First-principles data

With DFT (PBE), we obtain for ordered Hf0.25Ti0.75O2 (C222) (+2.4% uniaxial strain along [010]) (remark: doubtful) a hole mass (harmonic mean over directions) of 2.917 m_e.

With DFT (PBEsol), we obtain for CdS3SeZn3 (R3m) a hole mass (harmonic mean over directions) of 0.319 m_e, a shear modulus (Hill average) of 26.95 GPa, a Young's modulus (Hill average) of 71.71 GPa, an elastic constant C11 of 114.4 GPa and an elastic constant C12 of 53.93 GPa.

With GFN1-xTB (tight binding), we obtain for AlB5P6 (Cm) a hole mass (harmonic mean over directions) of 0.343 m_e.

With DFT-LDA, we obtain for ordered W0.5Mo0.5Te2 (Cm) a hole mass (harmonic mean over directions) of 1.489 m_e.

Calculations on B2O6ZnZr (R-3) (on the lattice of CdB2ZrO6) with DFT (PBE) yield a hole mass (harmonic mean over directions) of 1.473 m_e.

With WC, we obtain for elpasolite Cs2NaBiF6 (Fm-3m) a hole mass (harmonic mean over directions) of 5.781 m_e.

With SCAN, we obtain for cubic perovskite cesium lead bromide a hole mass (harmonic mean over directions) of 0.162 m_e. In the lab, CsPbBr3 (Pnma) shows a hole mass of 0.26 m_e (angle-resolved photoelectron spectroscopy).

With rev-vdW-DF2, we obtain for Bi4SnTe7 (P-3m1) (+3.6% biaxial strain in the (0001) plane, other dimensions held) (remark: doubtful: the gap is so narrow that the bands may be inverted) a hole mass (harmonic mean over directions) of 0.137 m_e.

With PW91, we obtain for Cd4MgS4Se (R3m) a hole mass (harmonic mean over directions) of 0.403 m_e.

Calculations on YAlO3 (Imma) with WC yield a hole mass (harmonic mean over directions) of 0.972 m_e.

Calculations on AlGa2N3 (Cc) (-1.5% uniaxial strain along [100], other dimensions held) with DFT (PBEsol) yield a hole mass (harmonic mean over directions) of 0.517 m_e, an energy relative to the unstrained cell of 3.049 meV/atom and a uniaxial stress, positive in tension of -5.748 GPa.

With RPBE, we obtain for Br4F2Mg3 (I4/mmm) (+2.4% biaxial strain in the (001) plane, other dimensions held) a hole mass (harmonic mean over directions) of 1.661 m_e, an energy relative to the unstrained cell of 4.229 meV/atom and a mean in-plane stress, positive in tension of 1.044 GPa.